Simulation summary

niobium pentoxide (space group #59) by HSE06@PBE -> calculated minimum direct band gap 4.789 eV; vs experiment: Nb2O5 (orthorhombic T-phase, Pbam): band gap 3.42 eV (powder, UV-vis spectroscopy)